Simulation summary

HfTi3C2N2 in C2/m, #12 | DFT (r2SCAN) | cell volume per atom: 10.4 Å3/atom
InRhF6 in R-3, Mn substituting for Rh, 1 in 4 | AM05 | maximum local spin moment: 3.639 Bohr magnetons
InGa2AlO6 in R-3, #148, neutral Al vacancy (V_{Al}), 40-atom cell | DFT-PBEsol | total spin moment per cell: 3 Bohr magnetons | maximum local spin moment: 0.264 Bohr magnetons
RuPdAs in F-43m | PET-MAD-S 1.6 (machine-learned potential) | heat of formation: -0.20 eV/atom
BeSiP2 in Pmn21, #31 | DFT-PBEsol (remark: doubtful: the gap is so narrow that the bands may be inverted) | me*: 0.33 m_0
phi-AgIn2 | HSE03 (remark: doubtful) | density of states N(E) averaged over approximately EF ± 0.4 eV: 0.331 states/eV per atom
TiV3O8 in Immm, #71 | DFT (r2SCAN) | heat of formation: -2.82 eV/atom
NiAlGe (110) in F-43m, #216, 3.9 Å film | DFT-PBEsol | density of states N(E) averaged over approximately EF ± 0.2 eV: 0.455 states/eV per atom
Li2TlAsI6, (11-20) thin film, about 11 Å thick (on the ordered crystal's own axes) | DFT (r2SCAN) | ionization potential: 6.26 eV
V2W3N5 in P-6m2, Nb substituting for V, 1 in 8 | PET-MAD-S 1.6 (machine-learned potential) | substitution energy E_sub: 0.25 eV
LaIr2SnSb (100) in P4/nmm, #129, 6.6 Å film | r2SCAN+SOC (remark: doubtful: the cell's symmetry or starting geometry may have kept it from a lower structure) | E_surf: 1.19 J/m^2
In8Te4Se3S in P3m1, #156, neutral Se on the Te site (Se_{Te}) (site 4 of 4), 48-atom cell | rVV10 | average outward breathing displacement of the defect's nearest neighbours: -0.104 Å | maximum host-atom displacement: 0.104 Å
KSn2I5 in Fmmm, Ag substituting for Sn, 1 in 8 | hybrid DFT (HSE06) | theoretical widest band gap in the vicinity of the Fermi level: 2.270 eV | theoretical electronic gap between occupied and empty levels: 0.000 eV
Cu3SbS4 in P-43m, #215, Pt dopant on a Cu site (Pt_{Cu}), 1 in 12 | BEEF-vdW (remark: doubtful: it includes the strain energy of another functional's geometry) | substitution energy E_sub: 1.20 eV
Sr2ZnTeO6 in C2/m, #12 | LMBJ | theoretical widest band gap in the vicinity of the Fermi level: 3.628 eV | theoretical electronic gap between occupied and empty levels: 3.628 eV; vs lab value: band gap = 4.14 eV (powder, 298 K, diffuse reflectance)
CsCrSe2 (11-20) in R-3m, #166, 9.6 Å film | hybrid DFT (HSE06) | maximum local spin moment: 3.286 Bohr magnetons
LaAg5 in F-43m, #216, neutral interstitial N atom (N_{i}), 24-atom cell, La-rich | DFT (r2SCAN) | E_form: 0.93 eV
Pd3Au2Cu3 in Pmmm, Pt substituting for Pd (site 2 of 3), 1 in 12 | DFT-PBEsol | density of states N(E) averaged over approximately EF ± 0.4 eV: 0.566 states/eV per atom
Mo2CoNi (100) in I4/mmm, #139, 7.4 Å film | DFT (LDA) | electron work function: 4.71 eV
Ru2Co2NiSi10, (110) thin film, about 9 Å thick (on the ordered crystal's own axes), with Ir for the outermost Co | vdW-DF | density of states N(E) averaged over approximately EF ± 0.2 eV: 0.336 states/eV per atom
Sc3Rh2Al in P4/mmm, #123, neutral Rh vacancy (V_{Rh}), 24-atom cell | vdW-DF-cx | density of states N(E) averaged over approximately EF ± 0.4 eV: 0.614 states/eV per atom
BaRh2Ge2 in I4/mmm, #139, As dopant on a Ge site (As_{Ge}), 25% As | hybrid DFT (HSE06) | density of states N(E) averaged over approximately EF ± 0.4 eV: 0.291 states/eV per atom
MnFe2PdNi2, (110) thin film, about 7 Å thick | DFT-PBEsol | density of states N(E) averaged over approximately EF ± 0.2 eV: 0.844 states/eV per atom | spin polarisation in the vicinity of the Fermi level: -60.10 % | maximum local spin moment: 4.006 Bohr magnetons
Sc4BiSb2 in I-42d, #122, neutral Sb vacancy (V_{Sb}), 28-atom cell | SOGGA | density of states N(E) averaged over approximately EF ± 0.4 eV: 1.092 states/eV per atom
K3Ir2O6 in R-3, #148, neutral Ir vacancy (V_{Ir}) (site 1 of 3), 44-atom cell | DFT (r2SCAN) | average outward breathing displacement of the defect's nearest neighbours: 0.237 Å | maximum host-atom displacement: 0.306 Å
In2AsSb in P1, #1, Ge dopant on a Sb site (Ge_{Sb}) (site 1 of 2), 1 in 8 | hybrid DFT (HSE06) | theoretical electronic gap between occupied and empty levels: 0.000 eV
LaAl in Cmcm, #63, Sn dopant on an Al site (Sn_{Al}) (10-fold site), 1 in 16 | HISS | density of states N(E) averaged over approximately EF ± 0.4 eV: 0.492 states/eV per atom
CaMg2La in Fm-3m, Sc substituting for Ca, 1 in 8 | hybrid DFT (HSE06) | substitution energy E_sub: 0.27 eV
Sc5HfCu4 in P4/mmm, Ta substituting for Hf, 1 in 4 | DFT (r2SCAN) | substitution energy E_sub: 0.35 eV
AuNiBi2 (10-10) in P-3m1, #164, 15.0 Å film | DFT (LDA) | electron work function: 4.39 eV
Ir8Co in I4/mmm, (100) surface, 8.0 Å film | PBEsol+DMFT | maximum long-time d-shell magnetic moment in the paramagnetic phase: 0.461 Bohr magnetons | largest instantaneous d-shell magnetic moment: 1.573 Bohr magnetons | effective mass enhancement: 1.134
Be4Si3CN8 in C2 | DFT (r2SCAN) | me*: 0.38 m_0